Computed values

Calculations on RuIr2AgCu4 in R-3m with DFT (r2SCAN) yield a calculated bandgap energy of 0.00 eV. Calculations on Ga3AlN2As2 in Pm (biaxially strained by -1% in the (001) plane) with MS0 yield a calculated bandgap energy of 0.00 eV. Calculations on LaMnSiN in P4/nmm (FM) with DFT-PBEsol yield a calculated bandgap energy of 0.00 eV. Calculations on Ba2PrRuO6 in P4/mmm (+4.5% uniaxial strain along [100]) with PBEsol+DMFT (remark: 4f levels left out) yield a calculated bandgap energy of 0.00 eV. Calculations on LiLa2AgO2Se2 in P-4m2 with EV93 yield a calculated bandgap energy of 2.43 eV. With hybrid DFT (HSE06), we obtain for Pu2C3-type yttrium sesquicarbide a calculated bandgap energy of 0.00 eV. Measurements on it find a band gap of 0 eV (a metal, no gap). Calculations on PbPdSe2O6 in C2/c with DFT-PBEsol yield a calculated bandgap energy of 1.42 eV. Calculations on Mg3IrO6 in R-3 (biaxially strained by -2% in the (0001) plane) with DFT (r2SCAN) yield a calculated bandgap energy of 0.00 eV. With rVV10, we obtain for SnPt2S3Se3 in P3m1 (biaxially strained by -0.8% in the (0001) plane) a calculated bandgap energy of 0.28 eV. With rSCAN, we obtain for gallium(II) sulfide (GaS) in R-3m (at a pressure of 1 GPa) a calculated bandgap energy of 1.91 eV. Experimentally, GaS (3-layer polytype, R-3m) has a band gap of 2.55 eV (film, room-temperature photoluminescence). Calculations on Ti3In5 in Pmmm with DFT-PBEsol yield a calculated bandgap energy of 0.00 eV. With CAM-B3LYP, we obtain for Pb2SeS in P4/mmm (under +1.5% shear between [001] and [110]) a calculated bandgap energy of 3.13 eV. Experiment gives unstrained PbS0.5Se0.5 (alloy, Fm-3m) a band gap of 0.33 eV (300 K). Calculations on Hf3ZrS2Se6 in P3m1 with HSE06+D3(BJ) yield a calculated bandgap energy of 1.10 eV. Calculations on Ti2ZnO in Cmcm with hybrid DFT (HSE06) yield a calculated bandgap energy of 0.00 eV. Calculations on CoPd2Ni4 in R3m with DFT-PBEsol yield a calculated bandgap energy of 0.00 eV. Calculations on MnFe5Cd4 in P4/mmm (constrained to the MnFe5Ga4 lattice) with PBEsol+DMFT yield a calculated bandgap energy of 0.00 eV. With hybrid DFT (HSE06), we obtain for Na4TeO5 in I4 (+0.5% biaxial strain in the (110) plane) a calculated bandgap energy of 3.57 eV. With HISS, we obtain for Mo3Co2NiSi3 in P3m1 (uniaxial strain ε = -1% along [1-100]) a calculated bandgap energy of 0.00 eV. Calculations on Te2Se in P63mc (uniaxial strain ε = +3% along [0001]) with r²SCAN+D3(BJ) yield a calculated bandgap energy of 0.70 eV. Calculations on C7H6P2 in P21 with evGW0@PBEsol yield a calculated bandgap energy of 4.26 eV. Calculations on MnFePd2 in I4/mmm with hybrid DFT (HSE06) (remark: not the ground state) yield a calculated bandgap energy of 0.00 eV. With hybrid DFT (HSE06), we obtain for Sc2Se3 in Fddd (+2% biaxial strain in the (001) plane, other dimensions held) a calculated bandgap energy of 1.56 eV. As measured, unstrained Sc2Se3 (Fddd) has a band gap of 2.13 eV. With BEEF-vdW, we obtain for Ge2TeSe6 in P-31m (remark: doubtful: so small a gap may close between the k-points) a calculated bandgap energy of 0.08 eV. With r²SCAN+D3(BJ), we obtain for AuBiO2 in P21/m a calculated bandgap energy of 1.22 eV.